First-principles data

Calculations on Al2AsSb (space group R3m) (+2.4% biaxial strain in the (10-10) plane) with revPBE+D3(BJ) yield a computed band gap of 0.4 eV.
With GFN1-xTB (tight binding), we obtain for willemite-II Si3N4 (at 4 GPa) a lowest optical phonon at the zone centre (negative if imaginary) of 232.6 cm⁻¹.
With GGA-PBE, we obtain for ZnSnAl4O8 (space group C2/m, no. 12) a mean electron mass of 0.61 m_e.
Calculations on ordered Ga1.5Al0.5O3 (space group Cm, no. 8) (-1.2% uniaxial strain along [010]) with GGA-PBE (remark: doubtful) yield a hole mass (harmonic mean over directions) of 3.986 m_e.
Calculations on sphalerite ZnTe (+2.4% biaxial strain in the (001) plane) with PBE0@PBE yield a computed band gap of 2.7 eV. When unstrained ZnTe (F-43m) is measured, the band gap is 2.39 eV (2 K).
With GGA-PBEsol, we obtain for In2Ga2N3As (space group R3m, no. 160) an energy of formation of -0.1 eV/atom.
With B3LYP, we obtain for zinc-blende CdS a computed band gap of 2.4 eV. Experiment gives it a band gap of 2.4 eV (zincblende, 300 K, direct).
With LDA, we obtain for Sn2Si (space group P3m1, no. 156) a lowest optical phonon at the zone centre (negative if imaginary) of 34.80 cm⁻¹.
Calculations on ordered Cd0.5Zn0.5Se (space group P-4m2, no. 115) with Stillinger-Weber (force field) yield a volume of 25 Å³/atom.
With GGA-PBE, we obtain for rock-salt NaI (-1% biaxial strain in the (111) plane) a computed band gap of 3.5 eV. Experimentally, unstrained NaI (Fm-3m) has a band gap of 5.96 eV (from Wannier series limit, n=1 and 2 lines, optical exciton series).
Calculations on Al3PSb2 (space group I-4m2, no. 119) with GGA-PBE yield a lowest optical phonon at the zone centre (negative if imaginary) of 61.66 cm⁻¹.
Calculations on Zr6BSnSi (space group P-62c) with GGA-PBEsol yield an energy relative to the P-6 order of 21.04 meV/atom.
Calculations on Y2Sc2InGa2N7 (space group Imm2, no. 44) with r²SCAN yield an energy of formation of -1.1 eV/atom.
Calculations on Cr2CN (space group P-6m2, no. 187) (-4.5% uniaxial strain along [0001], other dimensions held) with GGA-PBE yield a mean distance to the nearest neighbour of 1.989 Å, a shortest distance from C to its first shell of neighbours of 1.993 Å and a longest distance from C to its first shell of neighbours of 1.997 Å.
With r2SCAN+D4, we obtain for AlB3N4 (space group Imm2, no. 44) (at 8 GPa) a computed band gap of 2.1 eV.
Calculations on ZrTiO4 (space group Pmn21) (+1.6% biaxial strain in the (010) plane, other dimensions held) with GGA-PBEsol (remark: doubtful) yield an energy relative to the unstrained cell of 7.567 meV/atom.
With GGA-PBEsol, we obtain for B2 KI (+2.4% biaxial strain in the (110) plane, other dimensions held) a hole mass (harmonic mean over directions) of 0.823 m_e, an energy relative to the unstrained cell of 4.126 meV/atom and a mean in-plane stress, positive in tension of 0.698 GPa.
With GGA-PBEsol, we obtain for TaWMo6 (space group Pm, no. 6) (+1% biaxial strain in the (001) plane) a longest distance from Ta to its first shell of neighbours of 2.775 Å and a strain normal to the (001) plane of -0.911 %.
Calculations on W3Ru8Al (space group R3m, no. 160) with revPBE yield a computed band gap of 0.0 eV.
Calculations on MAX-phase V2GaN (-1% uniaxial strain along [0001]) with r2SCAN+rVV10 yield a density of states within about 0.2 eV of the Fermi level of 0.714 states/eV per atom.
With GGA-PBEsol, we obtain for Zr3VC2N2 (space group R3m, no. 160) a computed band gap of 0.0 eV.
Calculations on zinc-blende AlP (space group F-43m) with r²SCAN yield a volume of 21 Å³/atom.
With PW91, we obtain for a sheet of GeBi2SeTe3 (remark: doubtful: the gap is so narrow that the bands may be crossed or inverted) a computed smallest direct gap of 0.450 eV.
Calculations on Tm3Mn4Si4 (space group Immm, no. 71) with GGA-PBE yield an energy of formation of -0.5 eV/atom.